Computed values

crystal & symmetry & case & experimental value & theory & remark & result \\
\hline
ZnIn$_2$SiN$_4$ & I$\bar{4}$2m, No. 121 & - & - & r²SCAN & without LO-TO splitting & ω$_{max}$(Γ) 782 cm⁻¹ \\
Ga$_2$AlPN$_2$ & P3m1, No. 156 & - & - & PBEsol & - & E$_f$ -0.43 eV atom⁻¹ \\
ZnGa$_2$GeN$_4$ & I$\bar{4}$2m, No. 121 & - & ZnGa2GeN4 (alloy, P63mc): band gap = 3.02 eV & LDA & - & calculated energy band gap 1.80 eV \\
KAgO$_2$ & C2/m, No. 12 & - & - & WC & - & harmonic mean of the directional hole effective masses 1.673 m_e \\
LiSrN & P4$_2$/mmc, No. 131 & - & - & PBEsol & - & calculated smallest direct gap 0.890 eV \\
InSiTe$_3$ & P$\bar{3}$1m, No. 162 & -0.8% [1$\bar{1}$00] uniaxial strain & - & HSE06+D3 & - & calculated energy band gap 1.02 eV \\
GaAlS$_2$Se & Cm, No. 8 & +1% biaxial (100) strain at constant perpendicular cell length & - & SG4 & - & calculated smallest direct gap 1.935 eV \\
La$_3$GeS$_2$ & Immm, No. 71 & - & - & HSE06 & - & volume per atom 27.2 Å3/atom \\
Ta3C2 & P-3m1 & - & - & r²SCAN & - & calculated energy band gap 0.00 eV \\
HfPtNiCu & Pmmm, No. 47 & - & - & SevenNet-0 (machine-learned potential) & - & E$_f$ -0.60 eV atom⁻¹ \\
Ba$_2$AlSi$_3$ & Imm2, No. 44 & - & - & optB88-vdW & - & volume per atom 26.9 Å3/atom \\
MgGeP$_2$ & P$\bar{4}$m2, No. 115 & uniaxial [100] strain of -1.5%, laterally clamped & - & PET-OMat-S (machine-learned potential) & without LO-TO splitting & ω$_{max}$(Γ) 378 cm⁻¹ \\
TiIrCoAl & F$\bar{4}$3m, No. 216 & pressurized to 16 GPa & - & HSE06 & - & D(E) averaged from about 0.2 eV below to about 0.2 eV above E$_F$ 0.194 states/eV per atom; spin polarisation of the electronic states near the Fermi level 100 %; largest on-site spin moment 1.509 μ_B \\
Sn2GeSi5 & P-42m & - & - & HSE06 & - & m$_e$* 0.14 m_e \\
PtPdSe$_4$ & C2/m, No. 12 & (100) in-plane biaxial strain of -0.75% & - & r2SCAN+D3(BJ)-ATM & - & D(E) averaged from about 0.2 eV below to about 0.2 eV above E$_F$ 0.293 states/eV per atom; ΔE vs. the undeformed cell 1.115 meV/atom; mean in-plane stress σ$_∥$ (positive = tensile) -1.224 GPa \\
ordered Rb$_{0.5}$K$_{0.5}$BrF & Cmcm, No. 63 & +3% biaxial (100) strain at constant perpendicular cell length & - & r²SCAN & - & ε(0) 11.6 \\
ZrTi$_2$NbN$_4$ & R3m, No. 160 & - & - & PET-OMAD-S (machine-learned potential) & - & volume per atom 10.2 Å3/atom \\
ordered Mg$_{0.5}$Zn$_{0.5}$O & P$\bar{4}$m2, No. 115 & (001) in-plane biaxial strain of -1.5% & - & PBEsol on HSE06 bands + spin-orbit coupling & - & orientation-averaged electron mobility at 300 K 195.6 cm² V⁻¹ s⁻¹; average electron mobility μ$_e$ parallel to the strain plane at 300 K 196.8 cm² V⁻¹ s⁻¹; mobility of electrons along the normal to the strained plane at T = 300 K 193.1 cm² V⁻¹ s⁻¹ \\
Zn2Hg2SeTe3 & Pmm2 & - & - & Stillinger-Weber (force field) & - & Hill-averaged shear modulus G$_H$ 17.92 GPa; polycrystalline Young's modulus (Hill) 48.05 GPa; ω$_{max}$(Γ) of the simulation cell 295.3 cm⁻¹; Poisson's ratio (Voigt–Reuss–Hill average) 0.341; longitudinal wave velocity of the polycrystalline aggregate 3.252 km s⁻¹; shear sound speed (polycrystalline) 1.598 km s⁻¹ \\
KTaO3 & R-3 & - & KTaO3 (perovskite type, Pm-3m): density = 7.013 g/cm³ (X-ray cell volume) & PBEsol & - & mass density 5.906 g/cc; average nearest-neighbor distance ⟨d$_{NN}$⟩ 2.074 Å; unit-cell parameter a 5.431 Å; unit-cell edge length c 17.70 Å; shortest Ta–X distance (X any atom) 1.936 Å \\
LaAuSb & P63mc & - & - & PBEsol & doubtful: two programs disagree under PBEsol & ρλ perpendicular to the c-axis 81.27 10⁻¹⁶ Ω m² \\
ordered BeZn$_2$SeTe$_{0.5}$S$_{1.5}$ & Cm, No. 8 & - & - & PBEsol & - & volume per atom 19.8 Å3/atom \\
MoPt3Zn2 & P4/mmm & - & - & PBEsol & - & D(E) averaged from about 0.2 eV below to about 0.2 eV above E$_F$ 0.450 states/eV per atom; Hill-averaged shear modulus G$_H$ 96.67 GPa; polycrystalline Young's modulus (Hill) 253.8 GPa; elastic constant C$_{11}$ 430.4 GPa; elastic constant C$_{12}$ 86.20 GPa; elastic constant C$_{13}$ 177.5 GPa \\
Ba$_2$Cu$_3$O$_5$ & Cmmm, No. 65 & - & - & r²SCAN & - & Θ$_D$ (elastic) 378.7 K \\
Hf$_2$Co$_4$AgAu & I4/mmm, No. 139 & - & - & LDA & - & D(E) averaged from about 0.4 eV below to about 0.4 eV above E$_F$ 0.900 states/eV per atom; spin polarisation of the electronic states near the Fermi level -48.34 %; largest on-site spin moment 0.467 μ_B \\
TiAl3-type Pd$_3$In & - & (110) in-plane biaxial strain of +1% & - & PBEsol & - & volume per atom 15.8 Å3/atom \\
ordered Mg$_{0.8}$Zn$_{0.2}$S$_{0.4}$Se$_{0.6}$ & Imm2, No. 44 & (001) in-plane biaxial strain of -1.5% & - & HSE06 & - & calculated energy band gap 3.60 eV \\
Li$_2$SnSSe$_2$ & Imm2, No. 44 & - & - & PBEsol & doubtful & m$_e$* 0.27 m_e \\
InSbF$_6$ & C2/m, No. 12 & - & - & MGGAC & doubtful & harmonic mean of the directional hole effective masses 1.319 m_e \\
In$_2$S & P$\bar{3}$m1, No. 164 & - & - & r²SCAN & - & volume per atom 25.6 Å3/atom \\
Ba$_3$Lu$_2$O$_7$ & I4/mmm, No. 139 & pressurized to 6 GPa & - & rev-vdW-DF2 & - & D(E) averaged from about 0.4 eV below to about 0.4 eV above E$_F$ 0.817 states/eV per atom \\
CaZnSi & I4$_1$md, No. 109 & - & - & r2SCAN+D3(BJ)-ATM+SOC & - & calculated energy band gap 0.00 eV \\